DFT results

Crystal	Space group	System	Method	Remark	Result	experiment
AuKCl4	C2/c	on the lattice of RbAuCl4	TPSSh	-	calculated band gap 2.9 eV	-
HfMn2Sb2	I4/mmm	-	rSCAN	-	volume 20 Å³/atom	-
V4ZrS10	P-3m1	-	r²SCAN+rVV10	-	lattice constant a 3.359 Å; lattice constant c 28.52 Å; density 3.668 g/cm³; mean distance to the nearest neighbour 2.406 Å; shortest distance from S to its first shell of neighbours 2.381 Å; longest distance from S to its first shell of neighbours 2.505 Å	-
TeBr	C2/m	+3.38% shear strain between [010] and [100]	DFT-LDA	-	calculated band gap 0.6 eV	-
Sn4Co	Ccce	-	DFT (PBEsol)	-	density of states within about 0.2 eV of the Fermi level 0.403 states/eV per atom	-
CuPt4CoW2	P4/mmm	-	EAM (force field)	-	volume 15 Å³/atom	-
PtCu6Rh	P-6m2	-	r2SCAN meta-GGA	-	density of states within about 0.2 eV of the Fermi level 0.527 states/eV per atom; shear modulus (Hill average) 42.45 GPa; Young's modulus (Hill average) 118.4 GPa; elastic constant C11 247.2 GPa; elastic constant C12 186.4 GPa; elastic constant C13 128.5 GPa	-
ReF6	R-3	-	PBEsol+SOC	-	net moment 0.1 μB/atom	-
Pb5In7	Pmm2	+2.25% biaxial strain in the (001) plane	HISS	-	density of states within about 0.4 eV of the Fermi level 0.422 states/eV per atom; mean in-plane stress, positive in tension 0.642 GPa	-
In3AuAs2Se2	P-4m2	-	PBE0	doubtful: the k-mesh, or the interpolation on it, may be too coarse	calculated smallest direct gap 0.745 eV	-
MoRu5CoAl5	I-4m2	-	HSE06 hybrid DFT	doubtful: it includes the strain energy of another functional's geometry	energy of formation -0.7 eV/atom	-
chalcopyrite GaCuS2	I-42d	-	rSCAN	-	calculated band gap 1.2 eV	band gap 2.53 eV
AgRhP2O8	C2/m	+3% biaxial strain in the (001) plane, other dimensions held	r2SCAN meta-GGA	-	spin polarisation near the Fermi level -22.39 %; largest spin moment on one atom 0.510 μB; energy relative to the unstrained cell 13.88 meV/atom; mean in-plane stress, positive in tension 6.407 GPa	-
MgCu3	Pm-3m	-	DFT (PBEsol)	-	Poisson's ratio (Hill average) 0.320; longitudinal speed of sound in a polycrystal 5.013 km/s; transverse speed of sound in a polycrystal 2.579 km/s; elastic Debye temperature 366.6 K	-
Mn3Si	P6_3/mmc	on the lattice of Mn3Ge	PBEsol+DMFT	-	largest lasting moment of a d shell in the paramagnet 1.482 μB; largest instantaneous moment of a d shell 2.412 μB; mass enhancement of the quasiparticles 3.336	-
MnGaGe	P4/nmm	+2% biaxial strain in the (001) plane	DFT (PBEsol)	doubtful	energy relative to the unstrained cell 9.358 meV/atom	-
VTl2SCl5	I4mm	-	DD-RSH-CAM	-	calculated band gap 3.0 eV	-
CoSrS2	P4/nmm	-	PET-OMat-S (machine-learned potential)	-	elastic constant C44 16.82 GPa; Poisson's ratio (Hill average) 0.316; longitudinal speed of sound in a polycrystal 4.739 km/s; transverse speed of sound in a polycrystal 2.460 km/s; elastic Debye temperature 302.5 K	-
TaHf5	P-62m	-	HSE06 hybrid DFT	-	density of states within about 0.2 eV of the Fermi level 0.840 states/eV per atom	-
V3TaO8	R-3	-	DFT (PBEsol)	-	lowest optical phonon at the zone centre (negative if imaginary) -207.2 cm⁻¹	-
Mn2La3O7	I4/mmm	-	DFT (PBEsol)	doubtful: differences from other cells or methods may come from unequal k-meshes, smearings or other settings	largest spin moment on one atom 2.717 μB	-
MnC18N5H16O4	P-1	+4.5% uniaxial strain along [001], other dimensions held	r²SCAN+SOC	-	largest spin moment on one atom 3.645 μB; largest orbital moment on one atom, in size 0.016 μB	-
perovskite TaKO3	-	started as Pm-3m	DD-r²SCANH	-	calculated smallest direct gap 4.669 eV	smallest direct gap 4.35 eV (single crystal, spectroscopic ellipsometry)
CdRb2GeSe4	I-4	-	r2SCAN meta-GGA	-	onset of strong absorption (10 per μm) 2.656 eV; reflectance at 589 nm 20.29 %; refractive index at 589 nm 2.638; extinction coefficient at 589 nm 0.058; refractive index at 193 nm 1.938; extinction coefficient at 193 nm 1.548	-
NbTaS5	P4/nmm	-	DFT (PBEsol)	-	volume 25 Å³/atom	-
CuLi4Br5	R3m	-	mTASK	-	hole mass (harmonic mean over directions) 1.641 m_e	-
Ga2BaP2O7	R32	on the lattice of BaGa2B2O7	DFT (PBEsol)	doubtful: a control may not isolate what it is meant to, or may not be quite as described	hole mass (harmonic mean over directions) 1.730 m_e	-
Ir2Ga5	C2/c	-	DFT (PBEsol)	-	energy of formation -0.4 eV/atom	-
C6H6S6	P2_1/c	-	r²SCANh	-	calculated smallest direct gap 3.237 eV	-
Ni7Pt5	P2	-	DFT (PBEsol)	-	lattice constant a 4.500 Å; lattice constant b 7.818 Å; lattice constant c 4.557 Å; density 15.32 g/cm³; mean distance to the nearest neighbour 2.548 Å; β of the conventional cell 110.4 °	-
Ni2Pd2PtFe3	Amm2	-0.5% biaxial strain in the (010) plane	DFT (PBEsol)	-	longest distance from Fe to its first shell of neighbours 2.722 Å	-
ZrO2	P42/nmc	+1.5% shear strain between [001] and [110]	DFT (PBEsol)	doubtful	hole mass (harmonic mean over directions) 1.550 m_e	-